DFT results

In₂Mg₂O₅ in R3m, -1.5% uniaxial deformation along [0001] by DFT-r2SCAN => calculated smallest direct gap 2.227 eV
cadmium metastannate (CdSnO₃) in C2/m by rVV10 => electron effective mass 0.17 m_e
W₃Fe₅ in R32 by DFT-HSE06 => volume 13.8 Å³/atom
Gd2BiO2 in I4/mmm, +1% biaxial strain in the (001) plane by DFT-PBEsol => density of states within about 0.2 eV of the Fermi level 0.142 states/eV per atom, spin polarisation near the Fermi level -10.13 %, largest spin moment on one atom 6.833 μB, energy relative to the unstrained cell 2.131 meV/atom, mean in-plane stress, positive in tension 1.661 GPa
Rh₃LaB in Pm-3m by DFT-HSE06 => calculated band gap 0.00 eV [experiment: band gap = 0 eV (a metal, no gap)]
Ag3Pd in Pm-3m by PET-OMAD-S (machine-learned potential) => volume 16.0 Å³/atom
ScZnAgSe₃ in Cm by DFT-PBEsol (remark: without LO-TO splitting) => highest zone-center phonon 293 cm-1
ZnBa₂SeO₆ in Fm-3m by DFT-PBEsol => formation energy -1.88 eV/atom
Ag₂SiS₃ in Cc, uniaxially strained by -3% along [010], zero transverse strain by DFT-PBEsol => energy relative to the unstrained cell 6.501 meV/atom, uniaxial stress, positive in tension -3.401 GPa
Na2S2O5 in P21/m by DFT-PBEsol => mean distance from Na to its 7 nearest neighbours 2.568 Å
magnesium metaphosphate (MgP₂O₆) in P-31m by r²SCAN+D4 => volume 8.5 Å³/atom
MgB2Se4 in I4/m by PET-OMat-S+D3(BJ) (machine-learned potential) => shear modulus (Hill average) 21.88 GPa, Young's modulus (Hill average) 53.85 GPa, elastic constant C11 48.63 GPa, elastic constant C12 23.52 GPa, elastic constant C13 8.05 GPa, elastic constant C33 142.3 GPa
PbTl₂HgBr₄ in C2/m, -2.25% equibiaxial strain in (010), other strain components zero by DFT-HSE06 => calculated smallest direct gap 2.774 eV
GeSi₅ in P3m1, biaxial ε∥ = -1.5%, (0001) plane by GFN1-xTB (tight binding) => volume 21.9 Å³/atom
TiAgYS₄ in Imma, lattice fixed to that of YAgHfS₄ by DFT-r2SCAN => mean distance to the nearest neighbour 2.528 Å, mean distance from the Ti site to its 6 nearest neighbours 2.503 Å
AlZnLa in P-6m2 by DFT-PBEsol => volume 22.9 Å³/atom
H5NBr2 in Imm2, at 2 GPa by HSE06+D3 => volume 14.3 Å³/atom
Pd2PtAu in P4/mmm by PET-OMat-S (machine-learned potential) (remark: without LO-TO splitting) => highest zone-center phonon 186 cm-1
rhombohedral antimony, biaxial ε∥ = -1%, (11-20) plane by HSE12 => lowest optical phonon at the zone centre (negative if imaginary) 131.7 cm⁻¹
InGa3AsSb3 in R3m by OFR2 => density of states within about 0.2 eV of the Fermi level 0.050 states/eV per atom
GaZn₂PtSr in Imm2 by DFT-HSE06 => calculated band gap 0.00 eV
ordered Zn₀.₅Cd₀.₂₅Hg₀.₂₅S in P-42m by DFT-HSE06 => highest zone-centre vibration of the computed cell 304.3 cm⁻¹, energy of mixing from Cd3HgS4 and Zn3HgS4 in the P-43m structure 5.983 meV/atom
ordered Hf₀.₅Ti₀.₅SeTe in Pm by r²SCAN+D3(BJ) (remark: without LO-TO splitting) => highest zone-center phonon 271 cm-1
NbWC in P4/nmm by optB86b-vdW => volume 13.1 Å³/atom